First-principles data

When ZrMoN2 (R-3m, rhombohedral) (-0.75% biaxial strain in the (0001) plane) is calculated with PBEsol, the mean atomic volume is 10.7 A^3/atom.

When α-SnSe (Pnma) (-1.2% biaxial strain in the (100) plane) is calculated with rev-vdW-DF2, the mean atomic volume is 26.8 A^3/atom. Experiment gives unstrained SnSe (Fm-3m) a volume of 27.27 Å³/atom (diffraction).

When CsCuI3 (P63/mmc) (on the lattice of CsMnI3) is calculated with PBE, the average DOS within approximately ±0.2 eV of the Fermi level is 1.049 states/eV per atom and the maximum spin magnetic moment on a single atom is 0.222 Bohr magnetons.

When barium magnesium tetrafluoride (R-3m, rhombohedral) is calculated with SevenNet-0 (machine-learned potential) (remark: doubtful: the cell is unstable against strain in DFT), the elastic constant C11 is 34.14 GPa, the elastic constant C12 is 96.46 GPa, the elastic constant C13 is 58.08 GPa, the elastic constant C33 is 115.3 GPa and the elastic constant C44 is 34.79 GPa.

When HfZr2TiN4 (F222) is calculated with PBEsol, the average DOS within approximately ±0.4 eV of the Fermi level is 0.360 states/eV per atom and the total-energy difference E − E(ordered I4/mmm) is -2.753 meV per atom.

We ran PBEsol on ZrNbSiGe (Pmm2, orthorhombic) and found that its average DOS within approximately ±0.2 eV of the Fermi level is 0.473 states/eV per atom.

When Ba4Zr3PbO12 (Im-3m) is calculated with LDA, the a-axis length is 8.359 Å, the density ρ is 6.950 g/cc and the mean nearest-neighbour distance is 2.246 Å.

When orthorhombic Cu2GeSe3 (Imm2) (+1% biaxial strain in the (001) plane) is calculated with PBEsol (remark: doubtful), the direction-averaged in-plane stress σip (positive for tension) is 0.672 GPa.

We ran PW91 on chromic sulfide (R-3, rhombohedral) and found that its calculated band-gap energy is 0.34 eV. Experimentally, it has a band gap of 0.98 eV (powder, UV-Vis absorption).

When Ru4SiPb (P-6m2, hexagonal) is calculated with PBE, the density ρ is 11.49 g/cc, the mean nearest-neighbour distance is 2.544 Å, the a-axis length is 4.459 Å, the c-axis length is 5.367 Å and the avg. NN distance at the Pb site (11 neighbors) is 2.799 Å.

We ran r²SCAN+rVV10 on ordered SnS0.5Se0.5 (Pmn2_1, orthorhombic) and found that its E_form is -0.53 eV/atom.

We ran r²SCAN on germanium disulphide (Pa-3, cubic) (on the lattice of SnS2) and found that its average DOS within approximately ±0.4 eV of the Fermi level is 0.656 states/eV per atom.

We ran EAM (force field) on TiTa (Cmmm, orthorhombic) and found that its E − E(P3m1) is -34.74 meV per atom.

We ran MACE-MPA-0 (machine-learned potential) on Li2ScBiS4 (C2/m, monoclinic) and found that its E_form is -1.25 eV/atom.

When InGa2As3 (P3m1, trigonal) is calculated with PBEsol, the B0 is 63 GPa.

We ran PBE on PtNiGeSi (Pm, monoclinic) (-1.5% biaxial strain in the (001) plane) and found that its a-axis length is 5.397 Å, its b-axis length is 3.498 Å, its c-axis length is 6.097 Å, its density ρ is 10.23 g/cc, its mean nearest-neighbour distance is 2.379 Å and its distance from platinum to the closest atom in its first coordination shell is 2.439 Å.

We ran PBEsol on Pb4SSe2Te (C2/m, monoclinic) (-1% uniaxial strain along [010]) and found that its a-axis length is 14.48 Å, its b-axis length is 4.296 Å, its c-axis length is 7.514 Å, its density ρ is 8.274 g/cc, its mean nearest-neighbour distance is 3.028 Å and its distance from selenium to the closest atom in its first coordination shell is 3.044 Å.

We ran LAK on ZnBi2O6 (P4_2/mnm, tetragonal) (+3% biaxial strain in the (001) plane) and found that its mean atomic volume is 13.7 A^3/atom.

When AlP2 (P6/mmm, hexagonal) is calculated with r²SCAN, the avg. Fermi velocity vF is 11.89 10⁵ m/s.

When LiScO2 (I41/amd) is calculated with r²SCAN0, the calculated minimum vertical band gap is 6.932 eV.

We ran LDA on SrPbTiSnO6 (Pmm2, orthorhombic) and found that its E_form is -2.59 eV/atom.

We ran PBE on MnGe3S2Se2 (Imm2, orthorhombic) and found that its magnetic moment per atom is 0.62 Bohr magnetons per atom.

When WMoN (R3m, rhombohedral) (at 6 GPa) is calculated with PBEsol, the average DOS within approximately ±0.2 eV of the Fermi level is 0.540 states/eV per atom and the avg. Fermi velocity vF is 4.117 10⁵ m/s.

We ran Stillinger-Weber (force field) on 15R-zinc monosulfide and found that its mean atomic volume is 19.7 A^3/atom. In the lab, it shows a volume of 19.85 Å³/atom (15-layer polytype, diffraction).

We ran vdW-DF-C09 on orthorhombic La2TiO5 (+2% biaxial strain in the (010) plane) and found that its calculated band-gap energy is 3.34 eV.

We ran PBE+D3(BJ) on AgGaSSe (Pm) (-1.5% biaxial strain in the (010) plane) and found that its calculated band-gap energy is 0.00 eV. In the lab, AgGaSSe (alloy, I-42d) shows a band gap of 2.33 eV (nanostructure, UV-vis absorption edge extrapolation).

When Pt12ZnAl3 (P4/mmm, tetragonal) is calculated with PET-OMat-S (machine-learned potential), the lowest optical phonon frequency at Γ (imaginary shown as negative) is 41.67 cm^-1.

We ran LDA on GeBi2S2Te2 (I-4m2, tetragonal) (at 6 GPa) and found that its mean atomic volume is 26.1 A^3/atom.

When LaLuAl2O6 (I-42m, tetragonal) (+0.75% biaxial strain in the (001) plane) is calculated with PBE, the strain perpendicular to the (001) plane is -0.547 %.

We ran PBE on PdIrGeSi (Pm, monoclinic) (remark: doubtful: it includes the strain energy of another functional's geometry) and found that its E_form is -0.51 eV/atom.

When Sr3Zr2RuO9 (P4/mmm) is calculated with r²SCAN, the E_form is -3.03 eV/atom.

When T-lanthanum copper oxide (I4/mmm, tetragonal) (+1.2% biaxial strain in the (110) plane) is calculated with PBEsol, the calculated band-gap energy is 0.00 eV.